Computed values

| compound | symmetry | case | expt. | functional | result |
|---|---|---|---|---|---|
| gamma-brass Co2Zn11 | - | - | a = 8.965 Å (296 K, diffraction) | PBEsol | unit-cell parameter a 8.787 angstrom |
| rhombohedral N2TiZr | R-3m | neutral Vac_Ti, 32-atom supercell, referenced to the pure elements | - | MACE-MPA-0 (machine-learned potential) | defect formation energy 3.47 eV |
| cubic AlLaLi2 | Fm-3m | neutral La_Al, 32-atom supercell | - | PBE | mean outward relaxation of the nearest neighbours around the defect 0.183 angstrom; maximum host-atom displacement Δr_max 0.373 angstrom |
| Zn5S2Te3 | R3m | (11-20) surface, 8.2 Å film | - | PBEsol | specific surface energy 0.26 J/m2 |